Computed values

Cd2SSe (P63mc) was studied in PBE, where its mean atomic volume equals 28.1 Å3/atom.

Within LDA, half-Heusler ScNiBi (-2.4% biaxial strain parallel to (001)) is found to have a mean atomic volume of 18.4 Å3/atom.

B2PAs (P-4m2) was studied in r²SCAN, where its mean atomic volume equals 12.6 Å3/atom.

Within MACE-MPA-0 (machine-learned potential), Li2TaNbO6 (R3) (R3 ordered phase, 60% dissimilar pairs) is found to have a mean atomic volume of 12.2 Å3/atom.

Ni2MnFe (P4/mmm) was studied in PET-OMat-S (machine-learned potential), where its mean atomic volume equals 11.6 Å3/atom.

Within rev-vdW-DF2, Pb2BiTaO6 (Pmm2) is found to have a mean atomic volume of 17.0 Å3/atom.

Si2CGe (I-42d) (+1.5% biaxial strain in the (100) plane) was studied in r²SCAN, where its mean atomic volume equals 15.2 Å3/atom.

BaZrTe3 (P63/mmc) was studied in SevenNet-0 (machine-learned potential), where its mean atomic volume equals 34.4 Å3/atom.

Within MACE-MPA-0+D3(BJ) (machine-learned potential), antifluorite sodium telluride ([111] axis strained uniaxially by +1.6%) is found to have a mean atomic volume of 30.7 Å3/atom. In the lab, unstrained Na2Te (Fm-3m) shows a volume of 32.42 Å³/atom (diffraction).

Co3Sn3Si (Cm) (-1% biaxial strain parallel to (001)) was studied in r²SCAN, where its mean atomic volume equals 16.5 Å3/atom.

Within PET-OMAD-S (machine-learned potential), scheelite strontium tungstate (-1.5% biaxial strain parallel to (001)) is found to have a mean atomic volume of 14.2 Å3/atom.

PbSnHfRuO6 (F-43m) was studied in SevenNet-0 (machine-learned potential), where its mean atomic volume equals 13.3 Å3/atom.

Within MACE-MPA-0+D3(BJ) (machine-learned potential), Ga4AlSb5 (I-4m2) is found to have a mean atomic volume of 28.7 Å3/atom.

Within RPBE, KNaI2 (R-3m) (+1.5% biaxial strain in the (0001) plane) is found to have a mean atomic volume of 44.9 Å3/atom.

Within PBEsol, CsRbAl2BrCl5 (Imm2) is found to have a mean atomic volume of 28.3 Å3/atom.

W2S3Se (Cm) was studied in PBE+D3(BJ), where its mean atomic volume equals 18.0 Å3/atom.